Computed values

Within RPA@r2SCAN, C<sub>3</sub>N<sub>4</sub>Si (Pm) is found to have an energy of mixing ΔE<sub>mix</sub> (reference states: CN and SiN, both in space group Pnnm) of 237.3 meV atom⁻¹.
F<sub>4</sub>S<sub>3</sub>SeZn<sub>4</sub> (P1) was studied in PET-MAD-S 1.6+D3(BJ) (machine-learned potential), where its formation energy per atom equals -1.50 eV per atom.
ordered Si<sub>0.5</sub>Ge<sub>0.5</sub>O<sub>2</sub> (P1) (at 6 GPa) was studied in HSE06+BSE, where its lowest direct exciton binding energy equals 0.995 eV, its first bright exciton energy E<sub>X</sub> equals 5.659 eV and its n(589 nm) with excitonic effects equals 1.750.
AlCu<sub>5</sub> (F-43m) was studied in HSE06 hybrid DFT (remark: without LO-TO splitting), where its top zone-centre optical mode equals 364 cm⁻¹.
AsB<sub>4</sub>Bi<sub>3</sub> (I-42m) was studied in r2SCAN meta-GGA, where its formation energy per atom equals 0.59 eV per atom.
LuO<sub>4</sub>W (P2/c) (at 10 GPa) was studied in PET-OMAD-S (machine-learned potential) (remark: without LO-TO splitting), where its top zone-centre optical mode equals 805 cm⁻¹.
FrI₂K (R3̄m, rhombohedral) ((0001) biaxial strain, ε = -1.5%) was studied in BEEF-vdW, where its calculated minimum vertical band gap equals 3.616 eV.
Within DFT-LDA, ordered Ga<sub>0.2</sub>Al<sub>0.8</sub>As<sub>0.8</sub>Sb<sub>0.2</sub> (I-4m2) is found to have a mean atomic volume of 23.4 A^3/atom.
CeO<sub>4</sub>Sn (P4/mmm) (-1.5% isotropic strain within the (001) plane) was studied in HSE06 hybrid DFT, where its mean atomic volume equals 11.7 A^3/atom.
Within r2SCAN meta-GGA, PRhSe (P2<sub>1</sub>3) is found to have a lowest optical phonon frequency at Γ (imaginary shown as negative) of 146.2 cm⁻¹.
Within PET-OMAD-S (machine-learned potential), V2O5 (C2/m) is found to have a mean atomic volume of 14.2 A^3/atom. When it is measured, the volume is 12.42 Å³/atom (diffraction).
Bi<sub>4</sub>La<sub>3</sub>Y (Cmmm) (under +2.25% shear between [100] and [001]) was studied in r2SCAN meta-GGA, where its lowest optical phonon frequency at Γ (imaginary shown as negative) equals 47.35 cm⁻¹.